quartz-type BAsO4 (P3121) by PBE → cell volume per atom 11 Å³ per atom [measured: volume = 10.25 Å³/atom (diffraction)]
HgPdSe2 (mercury palladium selenide) (#12) by optB86b-vdW → cell volume per atom 23 Å³ per atom
La7As8 (lanthanum arsenide) (#148) by r2SCAN → cell volume per atom 30 Å³ per atom
Sm-Rh-Cd compound Sm2Rh2Cd (#127) by r2SCAN → cell volume per atom 22 Å³ per atom
Ca9Si3Sb2 (#119) by r2SCAN → cell volume per atom 34 Å³ per atom
vanadium pentoxide (#199) by r2SCAN+U → cell volume per atom 28 Å³ per atom [measured: V2O5 (Pmmn): volume = 12.91 Å³/atom (diffraction)]
K2CuAuF6 (potassium copper gold fluoride) (#139) by r2SCAN → cell volume per atom 15 Å³ per atom
potassium aurate (#63) by PBE → cell volume per atom 21 Å³ per atom [measured: KAuO2 (Pmmm): volume = 15.75 Å³/atom (diffraction)]